DFT results

* CaMgO2 [P4/mmm]: PBEsol calculated density 3.407 g/cm³, mean distance to the closest neighbouring atom 2.271 Å, mean bond length at the Ca site for 6-fold coordination 2.273 Å, mean bond length at the Mg site for 6-fold coordination 2.273 Å
* tetragonal SnSi<sub>5</sub> [I-4m2]: PBEsol calculated density 4.138 g/cm³, mean distance to the closest neighbouring atom 2.483 Å, lattice constant a 4.852 Å, unit cell dimension c 8.833 Å, mean bond length at the Sn site for 6-fold coordination 2.800 Å, mean bond length at the Si site for 6-fold coordination 2.663 Å
* rock-salt MgS [Fm-3m]: PBEsol calculated density 2.693 g/cm³, mean distance to the closest neighbouring atom 2.590 Å, lattice constant a 5.180 Å, average distance from the S site to its 6 nearest neighbors 2.590 Å; vs measured: density = 2.68 g/cm³ (pycnometry), a = 5.2 Å (cubic, 298 K)
* cubic BN: rev-vdW-DF2 calculated density 3.474 g/cm³, mean distance to the closest neighbouring atom 1.568 Å, lattice constant a 3.620 Å, minimum pair distance r<sub>min</sub> around B sites 1.568 Å; vs measured: density = 3.45 g/cm³ (cubic (borazon), single crystal), a = 3.617 Å (X-ray diffraction)
* 3C-GaP, +0.5% biaxial strain in the (001) plane: PBEsol calculated density 4.139 g/cm³, mean distance to the closest neighbouring atom 2.359 Å, shortest P–neighbor distance in the first coordination shell 2.359 Å, longest P–neighbour distance in the first coordination sphere 2.359 Å, perpendicular strain ε<sub>⊥</sub> along the (001) normal -0.504 %; vs measured: unstrained GaP (zincblende, F-43m): density = 4.13 g/cm³ (300 K)
* hexagonal Mg<sub>6</sub>CdIn [P-6m2]: r²SCAN calculated density 3.573 g/cm³, mean distance to the closest neighbouring atom 3.101 Å, lattice constant a 6.308 Å, unit cell dimension c 5.030 Å, mean bond length at the Cd site for 12-fold coordination 3.124 Å, mean bond length at the In site for 12-fold coordination 3.131 Å
* cubic LiPb<sub>2</sub>Sn [Fm-3m]: PBEsol calculated density 8.558 g/cm³, mean distance to the closest neighbouring atom 3.241 Å, lattice constant a 7.484 Å, average distance from the Pb site to its 8 nearest neighbors 3.241 Å
* trigonal BAl<sub>2</sub>N<sub>3</sub> [P-3m1]: PBEsol calculated density 4.050 g/cm³, mean distance to the closest neighbouring atom 1.918 Å, lattice constant a 2.744 Å, unit cell dimension c 6.717 Å, average distance from the B site to its 6 nearest neighbors 1.862 Å
* tetragonal In<sub>3</sub>NAs<sub>2</sub> [I-4m2]: PBEsol calculated density 6.045 g/cm³, mean distance to the closest neighbouring atom 2.430 Å, lattice constant a 4.061 Å, unit cell dimension c 16.93 Å, mean first-shell distance at the In site 2.430 Å
* La2PSe [P4/mmm]: PBEsol calculated density 5.981 g/cm³, mean distance to the closest neighbouring atom 2.993 Å, mean bond length at the Se site for 6-fold coordination 2.997 Å, mean bond length at the P site for 6-fold coordination 2.997 Å
* zinc blende ZnSe, -2.4% uniaxial strain along [001]: PBEsol calculated density 5.404 g/cm³, mean distance to the closest neighbouring atom 2.434 Å, shortest Zn–neighbor distance in the first coordination shell 2.434 Å, longest Zn–neighbour distance in the first coordination sphere 2.434 Å, mean strain normal to the load axis 0.919 %; vs measured: unstrained ZnSe (F-43m): density = 5.27 g/cm³ (Irtran 4)
* antifluorite Li2Se [Fm-3m], -1.6% uniaxial strain along [001]: PBEsol calculated density 2.960 g/cm³, mean distance to the closest neighbouring atom 2.567 Å, shortest Se–neighbor distance in the first coordination shell 2.567 Å, longest Se–neighbour distance in the first coordination sphere 2.567 Å, mean strain normal to the load axis 0.349 %; vs measured: unstrained Li2Se (Fm-3m): density = 2.91 g/cm³
* tetragonal Al<sub>2</sub>AsP [P-4m2], 3 + 3 superlattice: PBEsol calculated density 3.057 g/cm³, mean distance to the closest neighbouring atom 2.411 Å, lattice constant a 3.947 Å, unit cell dimension c 16.72 Å, mean bond length at the P site for 4-fold coordination 2.386 Å, mean bond length at the As site for 4-fold coordination 2.446 Å
* hexagonal Ir<sub>3</sub>Rh [P-6m2]: PBEsol calculated density 20.19 g/cm³, mean distance to the closest neighbouring atom 2.694 Å, lattice constant a 2.711 Å, unit cell dimension c 8.780 Å, average distance from the Ir site to its 12 nearest neighbors 2.704 Å
* hexagonal NbTiN<sub>2</sub> [P-6m2]: PBEsol calculated density 7.085 g/cm³, mean distance to the closest neighbouring atom 2.144 Å, lattice constant a 2.936 Å, unit cell dimension c 5.298 Å, average distance from the Nb site to its 6 nearest neighbors 2.167 Å
* epsilon-HfH<sub>2</sub> [I4/mmm]: PBEsol calculated density 11.81 g/cm³, mean distance to the closest neighbouring atom 2.031 Å, lattice constant a 3.474 Å, unit cell dimension c 4.207 Å, average distance from the Hf site to its 8 nearest neighbors 2.031 Å; vs measured: density = 11.4 g/cm³, a = 4.882 Å (tetragonal, 298 K, face-centred tetragonal cell)
* cubic Re<sub>3</sub>Ga [Pm-3n]: r²SCAN calculated density 17.88 g/cm³, mean distance to the closest neighbouring atom 2.515 Å, lattice constant a 4.887 Å, average distance from the Re site to its 14 nearest neighbors 2.840 Å
* tetragonal TaAs<sub>2</sub> [I4/mmm]: PBEsol calculated density 11.24 g/cm³, mean distance to the closest neighbouring atom 2.756 Å, lattice constant a 3.393 Å, unit cell dimension c 8.491 Å, average distance from the As site to its 10 nearest neighbors 2.799 Å; vs measured: TaAs2 (NbAs2 type, C2/m): density = 10.34 g/cm³ (X-ray density, X-ray diffraction)
* half-Heusler TiNiGe [F-43m]: PBEsol calculated density 6.807 g/cm³, mean distance to the closest neighbouring atom 2.421 Å, lattice constant a 5.592 Å, average distance from the Ni site to its 8 nearest neighbors 2.421 Å; vs measured: TiNiGe (NiTiSi type, Pnma): density = 7.11 g/cm³ (293 K, X-ray density, X-ray diffraction)
* half-Heusler MgAuSn [F-43m]: PBEsol calculated density 8.550 g/cm³, mean distance to the closest neighbouring atom 2.778 Å, lattice constant a 6.416 Å, average distance from the Au site to its 8 nearest neighbors 2.778 Å; vs measured: a = 6.41 Å (filled zinc blende type)
* hexagonal Pd<sub>2</sub>AgSn [P-6m2]: r²SCAN calculated density 9.360 g/cm³, mean distance to the closest neighbouring atom 2.699 Å, lattice constant a 4.003 Å, unit cell dimension c 5.617 Å, average distance from the Pd site to its 8 nearest neighbors 2.730 Å
* trigonal V<sub>2</sub>C [P-3m1]: PBEsol calculated density 5.967 g/cm³, mean distance to the closest neighbouring atom 2.004 Å, lattice constant a 2.859 Å, unit cell dimension c 4.478 Å, average distance from the V site to its 3 nearest neighbors 2.004 Å; vs measured: density = 5.75 g/cm³ (Mo2C type, x-ray), a = 2.9, c = 4.587 Å (Mo2C type)
* MoAl3 [Pm-3m]: PBEsol calculated density 4.927 g/cm³, mean distance to the closest neighbouring atom 2.762 Å, lattice constant a 3.907 Å, average distance from the Mo site to its 12 nearest neighbors 2.762 Å
* rhombohedral ZnInAlO<sub>4</sub> [R3m]: PBEsol calculated density 5.751 g/cm³, mean distance to the closest neighbouring atom 1.946 Å, lattice constant a 3.254 Å, unit cell dimension c 25.62 Å, average distance from the Zn site to its 4 nearest neighbors 1.976 Å
* antiperovskite Sr<sub>3</sub>NSb [Pm-3m]: PBEsol calculated density 4.867 g/cm³, mean distance to the closest neighbouring atom 2.784 Å, lattice constant a 5.143 Å, mean bond length at the Sr site for 2-fold coordination 2.571 Å; vs measured: a = 5.173 Å (cubic antiperovskite)
* trigonal MgHgSe<sub>2</sub> [P3m1]: PBEsol calculated density 5.761 g/cm³, mean distance to the closest neighbouring atom 2.602 Å, lattice constant a 4.292 Å, unit cell dimension c 6.919 Å, average distance from the Hg site to its 4 nearest neighbors 2.652 Å
* delafossite CuRhO2 [R-3m]: PBEsol calculated density 7.138 g/cm³, mean distance to the closest neighbouring atom 1.877 Å, lattice constant a 3.072 Å, unit cell dimension c 16.95 Å, average distance from the Rh site to its 6 nearest neighbors 2.037 Å; vs measured: a = 3.08, c = 17.09 Å
* trigonal PbGaSiH [P3m1]: PBEsol calculated density 7.143 g/cm³, mean distance to the closest neighbouring atom 2.091 Å, lattice constant a 4.126 Å, unit cell dimension c 4.824 Å, average distance from the Pb site to its 3 nearest neighbors 2.439 Å
* HfTi2N3 [I4/mmm]: PBEsol calculated density 8.633 g/cm³, mean distance to the closest neighbouring atom 2.087 Å, lattice constant a 3.060 Å, unit cell dimension c 12.99 Å, average distance from the Hf site to its 6 nearest neighbors 2.171 Å
* trigonal SrAl<sub>2</sub>Ge<sub>2</sub> [P-3m1]: PBEsol calculated density 4.201 g/cm³, mean distance to the closest neighbouring atom 2.671 Å, lattice constant a 4.214 Å, unit cell dimension c 7.371 Å, average distance from the Ge site to its 4 nearest neighbors 2.570 Å; vs measured: a = 4.225, c = 7.448 Å (trigonal CaAl2Si2-type, 300 K, powder X-ray diffraction)
* trigonal Hf<sub>2</sub>TiC<sub>2</sub>N [P3m1]: PBEsol calculated density 10.88 g/cm³, mean distance to the closest neighbouring atom 2.218 Å, lattice constant a 3.174 Å, unit cell dimension c 7.742 Å, average distance from the Ti site to its 6 nearest neighbors 2.192 Å
* zinc blende CdSe [F-43m], -1% biaxial strain in the (001) plane: PBEsol calculated density 5.684 g/cm³, mean distance to the closest neighbouring atom 2.629 Å, shortest Se–neighbor distance in the first coordination shell 2.629 Å, longest Se–neighbour distance in the first coordination sphere 2.629 Å, perpendicular strain ε<sub>⊥</sub> along the (001) normal 1.433 %; vs measured: unstrained CdSe (zinc blende, F-43m): density = 5.66 g/cm³